crystal & symmetry & case & method & remark & result & measured \\
\hline
TiCuAl$_2$ & P4/mmm, No. 123 & in the ScCuAl$_2$ lattice & r2SCAN & without LO-TO splitting & highest phonon wavenumber at q = 0 (without LO–TO splitting) 325 cm⁻¹ & - \\
TaSi2C3 & I-4m2 & - & HSE06 & - & density of states N(E) averaged over approximately E$_F$ ± 0.2 eV 0.296 states/eV per atom & - \\
Ge$_2$As$_2$Te$_5$ & P-3m1, No. 164 & uniaxial strain ε = -1.5% along [11-20] & r2SCAN+rVV10 & - & E(ε) − E(0) 1.591 meV per atom; applied uniaxial stress (σ > 0 for tension) -1.242 GPa & - \\
CsScBiH & P3m1, No. 156 & - & PBEsol & - & computed electronic band gap 1.7 eV & - \\
BaAl$_2$SiSn & P3m1, No. 156 & - & PBEsol & - & atomic volume 26 Å³ per atom & - \\
KAgGa2S4 & I-42m & - & HSE06 & - & computed electronic band gap 2.1 eV & - \\
Be2Cd2ZnHgS6 & Cm & - & DD-r2SCANH & - & computed minimum direct band gap 2.803 eV & - \\
BaTa$_2$O$_6$ & P-31m, No. 162 & biaxially strained by -0.8% in the (0001) plane & DD-r2SCANH & - & computed electronic band gap 7.0 eV & unstrained BaTa2O6 (orthorhombic): band gap = 4.1 eV \\
CuAlSe$_2$ & Pm, No. 6 & at p = 0.5 GPa & r2SCAN+D3(BJ) & - & atomic volume 21 Å³ per atom & CuAlSe2 (I-42d) at ambient pressure: volume = 21.54 Å³/atom (diffraction) \\
PbSi$_4$C$_2$Ge$_3$ & Imm2, No. 44 & - & HSE06 & - & density of states N(E) averaged over approximately E$_F$ ± 0.2 eV 0.109 states/eV per atom & - \\
Ag2InSn3 & Fmm2 & - & PET-OMat-S (machine-learned potential) & - & modulus of rigidity (Hill average) 14.84 GPa; E$_{Hill}$ 40.83 GPa; highest Gamma-point phonon wavenumber of the calculated cell 144.8 cm⁻¹; enthalpy of mixing ΔH$_{mix}$ from the I4/mcm end members AgIn$_2$ and AgSn$_2$ -11.73 meV per atom; Voigt-Reuss-Hill Poisson ratio ν$_{VRH}$ 0.376; speed of sound (longitudinal, polycrystalline) 3.074 km/s & - \\
Zn$_2$AlNO$_2$ & Cmc2$_1$, No. 36 & - & PBEsol & - & min. optical phonon freq. at Γ (imag. as negative) 111.6 cm⁻¹; mean electronic dielectric constant ε$_∞$ 4.576; mean long-wavelength refractive index 2.139 & - \\
LaCr$_2$SiGeC & P4mm, No. 99 & - & LDA+SOC & - & computed electronic band gap 0.0 eV & - \\
RuPtAgAl & F-43m & - & HSE06 & - & bulk modulus K 198 GPa & - \\
Ba2CuAuO4 & P4/mmm & - & HSE06 & - & E$_{form}$ -1.5 eV per atom & - \\
Mg4Mn4SnSi2Ge & I4mm & - & HSE06 & - & density of states N(E) averaged over approximately E$_F$ ± 0.4 eV 0.267 states/eV per atom; spin polarization P close to the Fermi level -13.79 %; maximum local spin moment 4.230 Bohr magnetons; enthalpy of mixing ΔH$_{mix}$ from the I4mm end members Mg$_4$Mn$_4$Si$_3$Ge and Mg$_4$Mn$_4$Sn$_3$Ge 12.58 meV per atom & - \\